Computed values

When PdCoPt (Imm2, no. 44) (keeping the FeCoPd lattice) is calculated with GGA-PBEsol, the average nearest-neighbor distance ⟨dNN⟩ is 2.528 angstrom and the mean distance d_avg of the 12 nearest atoms from the Pt site is 2.600 angstrom.
When hexagonal MoTe2 (-1% (0001) biaxial strain) is calculated with HSE06@PBE, the computed Eg (direct) is 1.542 eV. Experimentally, unstrained MoTe2 (P63/mmc) has a smallest direct gap of 1.03 eV (room-temperature photoluminescence).
When S (P3121) is calculated with PET-MAD-S 1.6+D3(BJ) (machine-learned potential), the bulk modulus B is 14 GPa. Experimentally, S (orthorhombic, Fddd) has a bulk modulus of 7.7 GPa.
We ran GGA-PBEsol on ZnS (P63mc) (-1.6% biaxial strain in the (0001) plane) and found that its total energy per atom referenced to zero strain is 5.564 meV atom⁻¹ and its average in-plane normal stress (+ tensile, − compressive) is -2.666 GPa.
When Hf2WSiO8 (Pm, no. 6) (at p = 1.5 GPa) is calculated with vdW-DF-C09, the electronic density of states near the Fermi level (within about 0.4 eV) is 0.236 states/eV per atom.
We ran DFT-LDA on YCu4Al8 (I4/mmm) (remark: doubtful: it includes the strain energy of another functional's geometry) and found that its E_form is -0.31 eV per atom.
When a 2D slab of HfTe5 (biaxial in-plane strain ε = +3%) is calculated with GGA-PBE, the total energy per atom referenced to zero strain is 15.41 meV atom⁻¹ and the mean in-plane 2D stress (positive = tensile) is 1.813 N/m.
We ran r²SCAN on defect chalcopyrite Ga2CdSe4 (-2% (001) biaxial strain) and found that its directional harmonic mean hole mass ⟨1/mh*⟩⁻¹ is 0.340 m0, its total energy per atom referenced to zero strain is 3.254 meV atom⁻¹ and its average in-plane normal stress (+ tensile, − compressive) is -0.929 GPa.
When NbFePb2O6 (P4/mmm, no. 123) is calculated with LDA (VWN), the electronic density of states near the Fermi level (within about 0.2 eV) is 0.328 states/eV per atom, the spin polarization around the Fermi energy is -48.21 % and the maximum local spin moment is 2.746 μ_B. Experiment gives PbFe0.5Nb0.5O3 (alloy, rhombohedral perovskite, R3) an ordered moment of 2.55 μB (polycrystal, for Fe, 4.2 K, neutron diffraction).
We ran GGA-PBE on MgCd2Mn3Te6 (P4/mmm) (at 1 GPa) and found that its magnetization M is 1.16 μB/atom.
We ran r²SCAN on ordered In0.25Ga0.25Al0.5P (Pm, no. 6) (-0.75% [010] uniaxial strain) and found that its cell parameter a is 6.470 angstrom, its length of lattice vector b is 3.895 angstrom, its unit-cell edge length c is 13.67 angstrom, its crystal density is 3.495 g/cm³, its average nearest-neighbor distance ⟨dNN⟩ is 2.381 angstrom and its minimum first-shell coordination distance d_min of P is 2.351 angstrom.
When ordered Ba0.5Ca0.5HfO3 (P4/mmm, no. 123) is calculated with HSE03, the computed Eg (direct) is 5.284 eV.
When CuW (P4/mmm, no. 123) (-1% (001) biaxial strain) is calculated with GGA-PBEsol, the ε⊥ (normal to the (001) plane) is 1.454 %.
We ran GGA-PBEsol on Ta3NbN4O4 (Cm) (+2% biaxial strain in the (001) plane) and found that its directional harmonic mean hole mass ⟨1/mh*⟩⁻¹ is 1.862 m0, its total energy per atom referenced to zero strain is 14.97 meV atom⁻¹ and its average in-plane normal stress (+ tensile, − compressive) is 8.955 GPa.
When ordered MnS0.5Se0.5 (P4mm, no. 99) is calculated with DFT-LDA, the V/N is 16.5 Å³/atom.
When 2H-AlN (+0.5% (0001) biaxial strain) is calculated with GGA-PBE, the computed band gap is 4.08 eV. Experimentally, unstrained AlN (2H, P63mc) has a band gap of 6.2 eV (300 K).
When AlGa2As3 (Imm2, no. 44) (+4.5% (001) biaxial strain, out-of-plane dimension fixed) is calculated with GFN1-xTB (tight binding), the total energy per atom referenced to zero strain is 32.96 meV atom⁻¹ and the average in-plane normal stress (+ tensile, − compressive) is 4.627 GPa.
When MoNbO5 (Amm2, no. 38) (-1.5% [001] uniaxial strain) is calculated with GGA-PBE, the electronic density of states near the Fermi level (within about 0.2 eV) is 0.263 states/eV per atom, the spin polarization around the Fermi energy is 14.02 % and the maximum local spin moment is 0.588 μ_B.
We ran HSE06@PBE on Al2YLaO6 (P4/mmm, no. 123) and found that its computed band gap is 4.92 eV.
When ordered PbSn4Se2.5Te2.5 (Cm, no. 8) (-1.6% (001) biaxial strain) is calculated with GGA-PBEsol, the total energy per atom referenced to zero strain is 3.890 meV atom⁻¹ and the average in-plane normal stress (+ tensile, − compressive) is -1.393 GPa.
We ran PET-MAD-S 1.6+D3(BJ) (machine-learned potential) on RuP2 (Pnnm, no. 58) (keeping the RuAs2 lattice) and found that its bulk modulus B is 157 GPa.
We ran GGA-PBEsol on rutile GeO2 (P4_2/mnm, no. 136) (+1.6% strain along [100], no Poisson relaxation) and found that its lowest q = 0 optical phonon frequency ν_opt (minus sign if imaginary) is 158.7 cm-1, its direction-averaged optical dielectric constant is 4.481 and its direction-averaged n(0) is 2.117. When unstrained GeO2 (P42/mnm) is measured, the electronic permittivity is 4.4 (along c). When unstrained GeO2 (tetragonal, rutile, P42/mnm) is measured, the refractive index is 2.05.
When AgGdCs2Cl6 (Fm-3m, no. 225) is calculated with PBE+U, the magnetization M is 0.70 μB/atom.
We ran GGA-PBEsol on GaMn3N (Pm-3m, no. 221) and found that its electronic density of states near the Fermi level (within about 0.2 eV) is 0.657 states/eV per atom, its spin polarization around the Fermi energy is -27.64 % and its maximum local spin moment is 0.837 μ_B. Experiment gives it an ordered moment of 2.34 μB (cubic, for Mn, 4.2 K).
When a sheet of W2MoS3Se3 (+2.4% uniaxial strain in its plane, at right angles to a shortest lattice vector) is calculated with BLYP (remark: doubtful), the IP is 5.14 eV.
When HfRbCsCl6 (F-43m, no. 216) is calculated with HSE, the computed band gap is 5.56 eV.
We ran GGA-PBE on wurtzite CdS (-1.6% (0001) biaxial strain) and found that its cell parameter a is 4.133 angstrom, its unit-cell edge length c is 6.931 angstrom, its crystal density is 4.679 g/cm³, its average nearest-neighbor distance ⟨dNN⟩ is 2.551 angstrom, its minimum first-shell coordination distance d_min of Cd is 2.551 angstrom and its distance from cadmium to the furthest atom in its first coordination sphere is 2.564 angstrom. Experimentally, unstrained CdS (hexagonal, P63mc) has a density of 4.824 g/cm³ (single crystal, 298 K). Experimentally, unstrained CdS (wurtzite, P63mc) has a = 4.135, c = 6.749 Å (298 K).
We ran MACE-MPA-0 (machine-learned potential) on TiSi3O8 (R3m, no. 160) and found that its V/N is 19.0 Å³/atom.
We ran GGA-PBE on LiZn (P4/mmm) and found that its E_form is -0.16 eV per atom.
We ran SCAN on B1 GaN and found that its computed band gap is 1.06 eV. In the lab, GaN (wurtzite, P63mc) shows a band gap of 3.42 eV.
When Na5FBr4 (I4/mmm, no. 139) is calculated with GGA-PBE, the E_form is -1.83 eV per atom.
We ran PBE+D3 on BiPb (P-6m2, no. 187) and found that its electronic density of states near the Fermi level (within about 0.2 eV) is 0.547 states/eV per atom, its mean Fermi velocity ⟨vF⟩ is 11.79 10⁵ m/s and its total energy with respect to the Cmmm structure is -3.29 meV atom⁻¹.